DFT results

Calculations on GaCuAsBr(112̄0) surface [R3m] (slab thickness = 8.1 Å) with PBE+D4 yield an ionization energy of 5.17 eV. Calculations on MoWNb [Fmm2] with PBEsol yield a volume of 16.1 Å³/atom. With PBE, we obtain for neutral antisite aluminum on the scandium sublattice (site 2 of 2) in Al₂Sc₃N₅ [R3̄m] (40-site supercell) a calculated widest gap near the Fermi level of 0.720 eV and a calculated gap between filled and empty levels of 0.720 eV. Calculations on zirconium substituting for lanthanum (site 4 of 5) in YLa₅O₉ [P3m1] (site fraction 1/15) with PBE (remark: doubtful: the moment doesn't fit the electron count, so bands are partly filled on this k-mesh) yield a net spin moment of the cell of 0.750 μB and a largest spin moment on one atom of 0.059 μB. Calculations on a 2D sheet of ZrSSe [C2/m] (number of layers: 1) with r2SCAN+D3(BJ) yield a mean distance to the nearest neighbour of 2.607 Å, a height between the outermost atoms of 3.213 Å, a lattice constant a of 3.736 Å and a lattice constant b of 6.463 Å. With MACE-MPA-0 (machine-learned potential), we obtain for dinickel boride [I4/mcm] a volume of 8.8 Å³/atom. In the lab, it shows a volume of 8.82 Å³/atom (diffraction). With PBEsol, we obtain for Mo₃TiN₂(010) surface [Imm2] (slab thickness = 4.2 Å) a work function of 3.98 eV. Calculations on hafnium titanate(100) surface [P4̄2₁m] (slab thickness = 7.1 Å) with PET-OMat-S (machine-learned potential) yield a surface energy of 0.95 J/m2.